CsLaSe₂O₈ in P3̄m1, No. 164 | DFT-r2SCAN | mean electron effective mass: 0.76 m_e
InAl₃P₂As₂ in Amm2, No. 38, +2.4% uniaxial strain along [100] | GFN1-xTB (tight binding) | energy relative to the unstrained cell: 2.945 meV/atom | uniaxial stress, positive in tension: 1.713 GPa
Sc2FePd in P4/mmm | optB88-vdW | volume: 16.3 Å³/atom
Sc5Cr in Cmmm | PET-OMat-S (machine-learned potential) (remark: not the ground state) | volume: 22.5 Å³/atom
InAl2N3 in Imm2, -0.5% biaxial strain in the (010) plane | DFT-r2SCAN | lattice constant a: 3.195 Å | lattice constant b: 9.743 Å | lattice constant c: 4.556 Å | density: 4.936 g/cm³ | mean distance to the nearest neighbour: 1.924 Å | shortest distance from In to its first shell of neighbours: 2.132 Å
AgLaY intermetallic in Cmcm, No. 63, on the lattice of MgLaY | DFT-PBEsol (remark: doubtful) | Drude plasma energy (mean over directions): 3.000 eV | resistivity times mean free path, ρλ (mean over directions): 16.23 10⁻¹⁶ Ω m²
TaZnRhAl in F-43m | optB88-vdW (remark: doubtful: it includes the strain energy of another functional's geometry) | formation energy: -0.31 eV/atom
BAlIn2N3P in Amm2 | PET-OMat-S (machine-learned potential) | formation energy: -0.27 eV/atom
ordered Co₄Si₀.₅Ge₀.₅ in P4/m, No. 83 | PET-OMat-S (machine-learned potential) | volume: 10.9 Å³/atom
tungsten germanide WGe in P2₁3, No. 198, -4.5% uniaxial strain along [111] | HSEsol | theoretical band gap: 0.00 eV
SrAl₂ intermetallic in P6/mmm, No. 191 | DFT-PBEsol | density: 3.056 g/cm³ | mean distance to the nearest neighbour: 2.909 Å | lattice constant a: 4.627 Å | mean distance from the Al site to its 3 nearest neighbours: 2.672 Å; vs measured: SrAl2 (orthorhombic, Imma): density 3.12 g/cm³
ordered In₀.₅Al₀.₅N in I4̄2d, No. 122, -1.5% uniaxial strain along [001] | PBEsol on HSE06 bands + SOC | electron mobility at 300 K (mean over directions): 685.6 cm²/(V s) | electron mobility at 300 K (along the stress): 619.6 cm²/(V s) | electron mobility at 300 K (across the stress, on average): 718.6 cm²/(V s) | hole mobility at 300 K (mean over directions): 51.01 cm²/(V s) | hole mobility at 300 K (along the stress): 75.95 cm²/(V s) | hole mobility at 300 K (across the stress, on average): 38.55 cm²/(V s)
BaGeSi in P6̄m2, No. 187 | AM05 (remark: doubtful) | mean Fermi velocity: 4.982 10⁵ m/s
Ga₅N₄P in R3m, No. 160 | DFT-PBEsol | volume: 12.9 Å³/atom
sodium scandium selenide NaScSe₂ in I4̄2d, No. 122 | DFT-r2SCAN (remark: doubtful: it relaxed to a cell whose proportions differ from the given one's by over 8%) | theoretical band gap: 2.96 eV
BaCaHgF6 in Imm2 | SevenNet-l3i5 (machine-learned potential) | lowest optical phonon at the zone centre (negative if imaginary): 69.80 cm⁻¹
ZrSc₂Pt₃Pd₃In₃ in Imm2, No. 44 | DFT-HSE06 | density of states within about 0.4 eV of the Fermi level: 0.404 states/eV per atom
MgHfIrAl intermetallic in F4̄3m, No. 216 | DFT-PBEsol | volume: 16.1 Å³/atom
KClF₂ in P6₃/mmc, No. 194 | DFT-r2SCAN | theoretical smallest direct gap: 3.719 eV
potassium aluminum hydride K₂AlH₅ in P4/mmm, No. 123 | DFT-r2SCAN | volume: 15.4 Å³/atom
YbNi₄Cd intermetallic in F4̄3m, No. 216, -3% biaxial strain in the (111) plane | DFT-r2SCAN (remark: doubtful: two programs disagree under PBEsol) | longest distance from Yb to its first shell of neighbours: 3.024 Å
wurtzite aluminium nitride in P6₃mc, No. 186, -2.4% biaxial strain in the (10-10) plane | PBEsol+D3(BJ) | volume: 10.0 Å³/atom; vs measured: unstrained AlN (P63mc): volume 10.43 Å³/atom (diffraction)
V3Ru in Fm-3m | DFT-r2SCAN | density of states within about 0.2 eV of the Fermi level: 0.553 states/eV per atom | mean Fermi velocity: 4.916 10⁵ m/s | Drude plasma energy (mean over directions): 5.871 eV | resistivity times mean free path, ρλ (mean over directions): 8.813 10⁻¹⁶ Ω m²
barium silver silicide BaAg₂Si₂ in I4/mmm, No. 139 | HISS | lowest optical phonon at the zone centre (negative if imaginary): 73.17 cm⁻¹